Computed values

[DFT (r2SCAN)] Mg3LuAl2N3O3 in C2/m: θD from elastic constants = 786.0 K
[DFT (LDA)] Pd3AuZn in C2/c, no. 15: N(E) within ~0.2 eV of EF = 0.439 states/eV per atom
[DFT (PBEsol)] Sn6CuTe2 in P-62m: N(E) within ~0.2 eV of EF = 0.483 states/eV per atom
[MACE-MPA-0 (machine-learned potential)] Au4AgGa in Cmmm: ΔEf = -0.07 eV per atom
[PET-MAD-S 1.6 (machine-learned potential)] ZrIn6 in Fm-3m: average volume per atom = 25.2 Å3/atom
[DFT (LDA)] ordered AuN2Te0.5Se0.5 in P-1, no. 2, P-1 order with 67% unlike pairs (remark: doubtful: it includes the strain energy of another functional's geometry): energy relative to the P1 ordering = -2.359 meV/atom
[PBEsol+SOC] MnPtSe4 in C2/m, no. 12: largest local magnetic moment (spin contribution) = 3.055 Bohr magnetons, magnitude of the largest atomic orbital magnetic moment = 0.028 Bohr magnetons
[rVV10] NpNi2Ge2 in I4/mmm, no. 139 (remark: not the ground state): N(E) within ~0.2 eV of EF = 1.490 states/eV per atom, spin polarisation near the Fermi level = 35.61 %, largest local magnetic moment (spin contribution) = 3.578 Bohr magnetons
[DFT (PBEsol)] Ti2O3 in Ia-3, no. 206: average volume per atom = 10.5 Å3/atom; vs measured: Ti2O3 (R-3c): volume = 10.53 Å³/atom (diffraction)
[DFT (PBEsol)] Tl2YBiS4 in P-1, no. 2: ΔEf = -0.81 eV per atom
[DFT (r2SCAN)] La4Cu4O4SSe3 in P4mm: harmonic average of the effective mass of holes over crystal directions = 0.730 m_0
[DFT (PBEsol)] BaSrCo4O8 in P-3, +3% uniaxial strain along [0001]: average volume per atom = 14.1 Å3/atom
[DFT (PBEsol)] AsSbSTe2 in Cm, no. 8: avg. NN distance at the As site (6 neighbors) = 2.939 Å
[PET-OMAD-S (machine-learned potential)] ordered CdPbSb0.5P0.5As in P1, no. 1: average volume per atom = 30.1 Å3/atom
[DFT (r2SCAN)] Y3CoZn2 in P4/mmm, no. 123, at 1 GPa: average volume per atom = 21.3 Å3/atom
[rVV10] C10H8N2O2Te in P-1, no. 2: ρ = 2.166 g/cm³, mean NN distance = 1.231 Å, a-axis lattice constant = 4.717 Å, b-axis lattice constant = 6.611 Å, lattice parameter c = 15.88 Å, d_avg (Te site to first-shell neighbours) = 1.904 Å